DFT results

| formula | space group | system | lab value | functional | remark | result |
|---|---|---|---|---|---|---|
| Ca3GeSe4 | No. 221 | - | - | PBEsol | - | G_VRH 33.70 GPa; isotropic Young's modulus in the Voigt–Reuss–Hill (VRH) scheme 83.73 GPa; elastic stiffness coefficient c11 127.2 GPa; elastic stiffness coefficient c12 17.60 GPa; elastic stiffness coefficient c44 24.07 GPa |
| Pb3Zr3In2N2 | No. 115 | - | - | r2SCAN | doubtful: it includes the strain energy of another functional's geometry | ΔE_f -0.4 eV per atom |
| MgO | P42/mnm | -2% uniaxial strain along [001] | - | PBEsol | - | CBM effective mass 0.35 m0 |
| VMoSe2Te2 | No. 187 | - | - | r2SCAN+rVV10 | - | density of states within about 0.2 eV of the Fermi energy 0.078 states/eV per atom; degree of spin polarisation around E_F -91.75 %; maximum local spin moment 1.114 μB |
| Ge3Si | No. 160 | +1.2% shear strain between [0001] and [11-20] | - | B3LYP | - | calculated bandgap energy 1.4 eV |
| TaSiC2 | No. 186 | - | - | MACE-MPA-0 (machine-learned potential) | without LO-TO splitting | top zone-centre optical mode 611 cm⁻¹ |
| BaFeCoAs2 | No. 119 | -2% biaxial strain in the (001) plane | - | PBE | - | a-axis lattice constant 3.843 Å; unit cell dimension c 13.18 Å; crystallographic density D_x 6.856 g/cm^3; mean nearest-neighbour distance 2.525 Å; distance from iron to the closest atom in its first coordination shell 2.311 Å; longest Fe bond length in the first coordination shell 2.311 Å |
| Cd4Zn4Te7Se | No. 156 | - | - | PBEsol | - | V/N 30 Å^3/atom |
| ZrVN2 | R-3m | at 8 GPa | - | r2SCAN+rVV10 | - | density of states within about 0.2 eV of the Fermi energy 0.464 states/eV per atom; avg. Fermi velocity v_F 4.489 10⁵ m/s |
| HfTiO4 (hafnium titanate) | No. 125 | started as Pban | HfTiO4 (orthorhombic alpha-PbO2 type, disordered, Pbcn): formation enthalpy = -2034 kJ/mol, or -3.513 eV/atom (powder, 298 K, oxide-melt solution calorimetry with tabulated oxide enthalpies) | PBE | - | ΔE_f -3.3 eV per atom |
| Ag2BiNbO6 | R-3 | at 2 GPa | - | r2SCAN | - | CBM effective mass 0.59 m0 |
| MnGe3S2Se2 | Imm2 | - | - | PBE | - | ΔE_f -0.3 eV per atom |
| InGa2N3 | No. 156 | +2.4% uniaxial strain along [1-100] | - | PBEsol | - | reciprocal of the direction-averaged inverse hole effective mass 0.176 m0; E_strain 4.809 meV/atom; axial stress under uniaxial loading (tensile positive) 5.128 GPa |
| BiTeCl (bismuth tellurochloride) | - | 2D sheet, +1.6% uniaxial strain along a shortest lattice vector, other dimensions held | - | HSE06+D3(BJ) | - | calculated bandgap energy 2.4 eV |
| zinc-blende gallium nitride | - | - | band gap = 3.23 eV (zincblende, direct, modulated photoreflectance) | r2SCAN | - | calculated bandgap energy 2.1 eV |
| Mg5Cd2O7 | No. 12 | - | - | PBEsol | - | Cd-site bond length averaged over the 6 nearest neighbours 2.271 Å |